L10 NiMn (P4/mmm) was studied in SevenNet-l3i5 (machine-learned potential) (remark: doubtful), where its mean atomic volume equals 12.4 Å^3/atom. As measured, it has a volume of 11.89 Å³/atom (diffraction).
Within DFT-r2SCAN, Cr2WSi6 (C222) is found to have a theoretical minimum direct band gap of 0.659 eV.
the h-scandium(III) nitride (11-20) surface (P63/mmc) (9.2 Å thick layer) was studied in DFT-PBEsol, where its electron affinity (EA) equals 2.32 eV.
Within SevenNet-l3i5 (machine-learned potential), NiCo2Ti2Si4 (P3m1) is found to have an enthalpy of formation of -0.45 eV/atom.
Within DFT (LDA), the neutral point defect Se_Pb in clausthalite (lead monoselenide) (supercell of 32 atoms, under lead-rich conditions) is found to have an energy of formation of 3.30 eV.
The neutral point defect V_S (site 3 of 4) in Li4GeSiS6 (Cm) (36-atom simulation cell, with respect to the elemental phases) was studied in MS2 (remark: doubtful: it includes the strain energy of another functional's geometry), where its energy of formation equals 2.96 eV.
Within PET-OMat-S (machine-learned potential), the InScYN3 (010) surface (Imm2) (4.7 Å thick layer) is found to have an E_surf of 0.81 J m-2.
Within HSE06@PBE, the wurtzite magnesium monoxide (10-10) surface (5.7 Å thick layer) is found to have a theoretical energy band gap of 4.49 eV. When bulk MgO (Fm-3m) is measured, the band gap is 7.77 eV.
the L12 Cu3Pd (111) surface (8.6 Å thick layer) was studied in PW91, where its work function equals 4.78 eV.
A neutral Nb-on-Ta antisite in TaNbN2 (P-6m2) (36-atom cell) was studied in vdW-DF-cx, where its density of electronic states g(E) within roughly 0.4 eV on either side of the Fermi level equals 0.092 states/eV per atom.
Within DFT-PBE, a sheet of SnPb3O4 (Pmm2) (1-layer-thick film) (remark: doubtful) is found to have an ionisation energy of 4.87 eV.
Si2CGe (P-4m2) was studied in DFT (LDA), where its density of electronic states g(E) within roughly 0.4 eV on either side of the Fermi level equals 0.118 states/eV per atom.